BaCrS2 [#129], -1.5% (001) biaxial strain by r²SCAN+SOC => density of states within about 0.2 eV of the Fermi level 0.116 states/eV per atom, largest spin moment on one atom 3.609 μB, largest orbital moment on one atom, in size 0.018 μB
Hf3ZrO8 [#115], under biaxial strain of -3% in the (110) plane, other dimensions fixed by MACE-MPA-0 (machine-learned potential) => energy relative to the unstrained cell 30.21 meV/atom, mean in-plane stress, positive in tension -15.43 GPa
In3AlN2As2 [P3m1] by LDA => volume 19.4 Å³/atom
Cu4Ag3Sn3 [P3m1], -4.5% biaxial strain in the (0001) plane by r2SCAN => strain normal to the (0001) plane 5.718 %
Cs2AgGeBr5Cl [#107], using the Cs2AgPbBr5Cl cell parameters by PET-OMAD-S (machine-learned potential) => elastic constant C11 24.59 GPa, elastic constant C12 8.21 GPa, elastic constant C13 12.86 GPa, elastic constant C33 -6.31 GPa, elastic constant C44 9.16 GPa
Mg3HfRh8 [#156] by vdW-DF (remark: doubtful: it includes the strain energy of another functional's geometry) => formation energy -0.39 eV/atom
Ni2GeO4 [#227], at p = 2.5 GPa by r2SCAN => largest spin moment on one atom 1.656 μB, median energy of the optical transitions 7.950 eV [observed: Ni2GeO4 (spinel, Fd-3m) at ambient pressure: ordered moment = 2.2 μB (for Ni, neutron diffraction)]
TiAg5 [Cmmm] by PBEsol => bulk modulus 120 GPa
CrTa4NbB6 [#10] by MACE-MPA-0 (machine-learned potential) => formation energy -0.52 eV/atom
RuFe2ZnC [P4/mmm], +3.6% uniaxial strain along [001] by PBEsol => energy relative to the unstrained cell 19.58 meV/atom, uniaxial stress, positive in tension 14.93 GPa
SnHg2STe2 [#164] by HSE06 => calculated band gap 0.00 eV
CSe2 [Pnma] by LDA => electron effective mass 1.23 m_e
Y4CSeS [#74] by PBEsol => density of states within about 0.4 eV of the Fermi level 0.562 states/eV per atom
Ni2Pt7 [#69] by PBEsol => bulk modulus 270 GPa
SO2 [Aea2], at 2 GPa by HSE06+D3 => electron effective mass 2.02 m_e
UMo4C4 [#87] by r2SCAN => formation energy -0.25 eV/atom
Ta6FeAl2 [P-62m], on the lattice of Zr6FeAl2 by r2SCAN => mean distance to the nearest neighbour 2.784 Å, mean distance from the Ta site to its first shell of neighbours 3.070 Å
TiAu2Zn [#123], using the TiAu2Al cell parameters by PBEsol+SOC => density of states within about 0.2 eV of the Fermi level 0.665 states/eV per atom, largest spin moment on one atom 0.642 μB, largest orbital moment on one atom, in size 0.022 μB
Au3Ga2 [#164] by r2SCAN => lattice constant a 4.413 Å, lattice constant c 5.564 Å, density 12.92 g/cm³, mean distance to the nearest neighbour 2.633 Å
Mg2SiO4 [Fd-3m] by LDA => calculated band gap 5.24 eV [observed: Mg2SiO4 (forsterite, Pnma): band gap = 8.4 eV (single crystal)]
MgCdHg2Te4 [#25] by r2SCAN => formation energy -0.49 eV/atom
Ba2GeS3 [#15] by PBEsol => calculated band gap 1.86 eV
Ni2RuTaO6 [R3] by LAK => density of states within about 0.2 eV of the Fermi level 0.425 states/eV per atom, spin polarisation near the Fermi level -99.98 %, largest spin moment on one atom 1.650 μB
Ni6IrPt [#123] by SevenNet-l3i5 (machine-learned potential) => shear modulus (Hill average) 82.36 GPa, Young's modulus (Hill average) 222.5 GPa, elastic constant C11 317.0 GPa, elastic constant C12 208.9 GPa, elastic constant C13 216.0 GPa, elastic constant C33 318.8 GPa
PtF4 [#109], uniaxial [110] strain of +0.75% by BLYP => volume 14.0 Å³/atom [observed: unstrained PtF4 (Fdd2): volume = 12.71 Å³/atom (293 K, diffraction)]
Nb3Ru4Zn [#166] by r²SCAN+SOC => density of states within about 0.2 eV of the Fermi level 0.510 states/eV per atom
MgCd3Se2Te2 [#156] by WC => volume 30.8 Å³/atom
Pt3Cu2 [#166], at p = 20 GPa by r2SCAN => lattice constant a 2.662 Å, lattice constant c 31.73 Å, density 18.22 g/cm³, mean distance to the nearest neighbour 2.563 Å, shortest distance from Cu to its first shell of neighbours 2.561 Å, longest distance from Cu to its first shell of neighbours 2.662 Å
CoNi7 [#225] by MVS => magnetic moment 0.91 μB/atom
Co6Pd2Sn3Sb [Pmm2] by vdW-DF-cx => density of states within about 0.4 eV of the Fermi level 1.281 states/eV per atom, spin polarisation near the Fermi level -49.56 %, largest spin moment on one atom 0.880 μB
Ag5Se2Cl [#12], +0.8% (001) biaxial strain by PBEsol (remark: doubtful: it relaxed to a cell whose proportions differ from the given one's by over 8%) => electron effective mass 0.22 m_e
C12H16Cl2AgN4O8 [#2] by rVV10 => formation energy -0.14 eV/atom